How well do first-principles methods describe Heusler YCu2In (Fm-3m)?

Volume
- calculated, rSCAN: 17.92 Å³/atom
- calculated, LDA: 16.78 Å³/atom
- calculated, GGA-PBEsol: 17.48 Å³/atom
- calculated, LDA+U: 16.84 Å³/atom
- calculated, HSE06: 18.28 Å³/atom
- calculated, PET-OMAD-S (machine-learned potential): 17.47 Å³/atom
- calculated, GGA-PBE: 18.42 Å³/atom
- calculated, PET-MAD-S 1.6 (machine-learned potential): 17.99 Å³/atom
- calculated, PBE+U: 18.45 Å³/atom
- calculated, r²SCAN: 17.94 Å³/atom
- calculated, HSE12s: 18.42 Å³/atom
- calculated, rMS-RPBEl: 18.1 Å³/atom
- calculated, SevenNet-0 (machine-learned potential): 18.38 Å³/atom
- calculated, BLYP: 19.18 Å³/atom
- lab: 17.98 Å³/atom (diffraction)

Lattice constant a
- calculated, r²SCAN: 6.595 Å
- calculated, GGA-PBE: 6.656 Å
- calculated, GGA-PBEsol: 6.539 Å
- lab: 6.601 Å (MnCu2Al type)